Compound, Space group, Case, Functional, Remark, Result, observed
ordered In0.4Al0.6N, R3m, "biaxial ε∥ = +2%, (0001) plane", HSE, -, computed VBM–CBM gap 2.14 eV, -
Ti5MoCo4, P4/mmm, "biaxial ε∥ = +0.75%, (110) plane", MACE-MPA-0 (machine-learned potential), without LO-TO splitting, highest-frequency Γ mode without LO–TO splitting 309 cm-1, -
ScAlRh2, Fm-3m, on the lattice of ScZrRh2, rev-vdW-DF2, -, lowest q = 0 optical phonon frequency ν_opt (minus sign if imaginary) 131.3 cm-1, -
Sn2GePb5, R3m, -, r²SCAN, -, lowest q = 0 optical phonon frequency ν_opt (minus sign if imaginary) 16.36 cm-1, -
Pd2B, Pnnm, "biaxial ε∥ = -3.6%, (100) plane", r²SCAN, -, a 4.958 angstrom; length of lattice vector b 4.950 angstrom; unit-cell parameter c 3.033 angstrom; density 9.978 g/cc; average nearest-neighbor distance 2.090 angstrom; shortest Pd nearest-neighbour distance 2.090 angstrom, "Pd2B (Pnnm): a = 4.692, b = 5.127, c = 3.11 Å (diffraction, on the paper's own axes); unstrained Pd2B (anti-CaCl2 type, Pnnm): density = 9.93 g/cm³ (calculated from lattice constants, X-ray)"
Mg2AlNbO6, R3, -, GGA-PBEsol, -, density 4.363 g/cc; average nearest-neighbor distance 1.925 angstrom; a 5.074 angstrom; unit-cell parameter c 13.55 angstrom; average of the 3 shortest interatomic distances from the Al site 1.868 angstrom, -
Ba2PtAu, Amm2, -, GGA-PBEsol, -, lowest q = 0 optical phonon frequency ν_opt (minus sign if imaginary) 53.28 cm-1, -
MgNbVO2F8, Cm, +1.2% uniaxial strain along [100], r²SCAN+D3(BJ), -, a 8.817 angstrom; length of lattice vector b 6.531 angstrom; density 3.037 g/cc; average nearest-neighbor distance 1.815 angstrom; shortest F nearest-neighbour distance 1.824 angstrom; longest center-to-vertex distance in the F coordination polyhedron 1.995 angstrom, -